Within PBE+U, GdIrSn in Pnma is found to have a magnetic moment of 2.39 Bohr magnetons per atom.
tetragonal PdCoGe in P4/nmm was studied in LAK, where its magnetic moment equals 0.31 Bohr magnetons per atom.
Within DFT-PBEsol, NdAu2Ge2 in I4/mmm (on the lattice of NdAu2Si2) is found to have a magnetic moment of 0.68 Bohr magnetons per atom.
cubic Ni in Fm-3m was studied in rSCAN, where its magnetic moment equals 0.71 Bohr magnetons per atom. When it is measured, the saturation moment per atom is 0.6 μB (bulk).
hexagonal Cu6Au4Cr3 in P63/mmc was studied in DFT-PBE, where its magnetic moment equals 0.00 Bohr magnetons per atom.
Within DFT-PBEsol, Sr2RuSnO6 in I4/m (+1.6% biaxial strain in the (001) plane, other dimensions held) is found to have a magnetic moment of 0.20 Bohr magnetons per atom.
Within DFT (LDA), a 2D sheet of TiCoO2Br2 (uniaxially strained in-plane by +2%, normal to a shortest lattice vector, remaining dimensions unchanged) is found to have a magnetic moment of 0.49 Bohr magnetons per atom.
Within r²SCAN+rVV10, Na2CoSnO4 in C2/m (+2% biaxial strain in the (001) plane) is found to have a magnetic moment of 0.38 Bohr magnetons per atom.
cubic Pd6Eu6P17 in I-43m was studied in PBE+U, where its magnetic moment equals 1.41 Bohr magnetons per atom.
monoclinic VZrSe4 in Pc was studied in PW91, where its magnetic moment equals 0.18 Bohr magnetons per atom.
monoclinic Zr2MnTlF11 in C2/m was studied in PBE+U, where its magnetic moment equals 0.33 Bohr magnetons per atom.
Within DFT-PBE, a 2D sheet of MnCl3 is found to have a magnetic moment of 1.00 Bohr magnetons per atom.
Within HSE03, AgCrSe2 in R3m (spins alternating (10-11) planes) is found to have a magnetic moment of 0.00 Bohr magnetons per atom. Experimentally, AgCrSe2 (hexagonal delafossite-type, polar R3m) has a saturation moment per atom of 0.7 μB (single crystal, in a saturating field, pulsed-field magnetization).
Within DFT-PBEsol, rhombohedral PbGaAg4Mn2 in R-3m is found to have a magnetic moment of 1.04 Bohr magnetons per atom.
Within hybrid DFT (HSE06), tetragonal CrTi3ZrN5 in I4mm is found to have a magnetic moment of 0.23 Bohr magnetons per atom.
high-temperature hexagonal CsCuCl3 in P63/mmc was studied in PBEsol+D3(BJ), where its magnetic moment equals 0.20 Bohr magnetons per atom.
Within PBE+D3(BJ), trigonal VMoSSe3 in P3m1 (under biaxial strain of +2% in the (0001) plane, other dimensions fixed) is found to have a magnetic moment of 0.13 Bohr magnetons per atom.
Within DFT (LDA), trigonal ReW3S6Se2 in P3m1 is found to have a magnetic moment of 0.00 Bohr magnetons per atom.
Within DFT (r2SCAN), tetragonal Co2SmGe2 in I4/mmm (-2.4% (001) biaxial strain) (remark: doubtful: the cells may be in different spin or electronic states, so their differences needn't come from the stated change) is found to have a magnetic moment of 1.17 Bohr magnetons per atom.
Within DFT (r2SCAN), rhombohedral ZnMnO3 in R32 (-1.5% (0001) biaxial strain) is found to have a magnetic moment of 0.00 Bohr magnetons per atom.
fcc Co was studied in DFT (r2SCAN), where its magnetic moment equals 1.84 Bohr magnetons per atom. Measurements on it find a saturation moment per atom of 1.7 μB (fcc, bulk phase value).
tetragonal NiNaTlF4 in I4mm was studied in DFT (r2SCAN), where its magnetic moment equals 0.29 Bohr magnetons per atom.
rhombohedral CoMgO2 in R-3m (under 2 GPa pressure) was studied in hybrid DFT (HSE06), where its magnetic moment equals 0.75 Bohr magnetons per atom.
Nb2TiVS8 in Cm was studied in hybrid DFT (HSE06), where its magnetic moment equals 0.17 Bohr magnetons per atom.
Within DFT (r2SCAN), CaMnO3 in Pnma (spins alternating (110) planes) is found to have a magnetic moment of 0.00 Bohr magnetons per atom.
FeMoPPb in Pm was studied in vdW-DF-C09, where its magnetic moment equals 0.23 Bohr magnetons per atom.
Within DFT (r2SCAN), orthorhombic MnScLi2F7 in Imma is found to have a magnetic moment of 0.00 Bohr magnetons per atom.
Within DFT-PBE, monoclinic Ga3GdO6 in Cm (same cell size and shape as InGa3O6) is found to have a magnetic moment of 0.70 Bohr magnetons per atom.
Within PBE+U, orthorhombic VBaF5 in Pmma is found to have a magnetic moment of 0.29 Bohr magnetons per atom.
tetragonal Al2CoNb in P4/mmm (spins antiparallel between neighbouring (100) planes) was studied in DFT-PBEsol, where its magnetic moment equals 0.00 Bohr magnetons per atom.
rhombohedral Cr2Te3 in R-3 was studied in AM05, where its magnetic moment equals 0.02 Bohr magnetons per atom. Measurements on CrTe1.5 (alloy, P-31c) find a saturation moment per atom of 0.72 μB (5 K, magnetisation isotherm).
Within DFT-PBE, orthorhombic MnScGe2Si in Cmmm is found to have a magnetic moment of 0.00 Bohr magnetons per atom.